1. Bi2O2Se (I4/mmm): rev-vdW-DF2 atomic volume 19 Å3/atom; vs expt.: volume 18.49 Å³/atom (diffraction)
2. thallium cadmium tin selenide Tl2CdSnSe4 (I-42m), on the r2SCAN+rVV10 structure: CAM-B3LYP theoretical energy band gap 3.5 eV; vs expt.: band gap 1.39 eV (optical)
3. Pb3(B3O7)(NO3) (Pnma), on the r2SCAN structure: G0W0 and the Bethe-Salpeter equation, for the lowest exciton, which may be dark or indirect theoretical optical energy gap 3.15 eV
4. tetragonal Nb5Ge3: optB86b-vdW atomic volume 17 Å3/atom
5. TiBr4 (Pa-3): revPBE (remark: it relaxed far from the starting structure) formation energy per atom -1.3 eV atom⁻¹; vs expt.: formation enthalpy -1.281 eV/atom (298 K)
6. cobalt oxide Co3O4 (Fd-3m): revPBE+D3 (remark: D3 may have made this false; the highest of several) zone-centre longitudinal optic mode frequency 609 cm-1
7. HfAu (P4/nmm): vdW-DF-cx formation energy per atom -0.6 eV atom⁻¹
8. LaTe3 (Cmcm): MS2 atomic volume 32 Å3/atom
9. B1 YbTe: r2SCANh G_iso 29.8 GPa, tensile modulus (isotropic) 72.0 GPa, Poisson coefficient ν in the isotropic approximation 0.209, stiffness matrix element C11 103 GPa, stiffness matrix element C12 10.2 GPa, stiffness matrix element C13 10.2 GPa
10. tetragonal Na3SbS4 (P-42_1c): r2SCAN+rVV10, corrected for spin-orbit coupling theoretical direct gap E_g^dir 2.37 eV
11. alpha-Sn: PET-OMAD, Reuss's bound at 300 K, on a structure that the potential relaxed and DFT didn't incompressibility 38 GPa; vs expt.: bulk modulus 42.6 GPa (α (diamond cubic))
12. Nb2AlC MAX phase (P63/mmc): OFR2 lattice constant a 3.099 Å, cell length c 13.895 Å; vs expt.: a = 3.107, c = 13.888 Å (X-ray diffraction)